Experiment gives CuInSe2 (I-42d) a shear modulus of 21.81 GPa (polycrystal, 295 K, from pulse-echo speeds of sound), a Young's modulus of 68.8 GPa (chalcopyrite, ultrasound) and a Poisson's ratio of 0.35 (polycrystal, 295 K, from pulse-echo speeds of sound). When chalcopyrite CuInSe2 in I-42d is calculated with rev-vdW-DF2, the rigidity modulus μ of the isotropic aggregate is 20.4 GPa, the isotropic Young's modulus is 54.7 GPa, the isotropic Poisson ratio ν is 0.339, the elastic tensor component C11 is 72.2 GPa, the elastic tensor component C12 is 48.6 GPa and the elastic tensor component C13 is 48.7 GPa.
As measured, CdTe (F-43m) has a = 6.48 Å (β, cubic). We ran r2SCAN meta-GGA on zinc-blende CdTe and found that its unit-cell parameter a is 6.558 Å.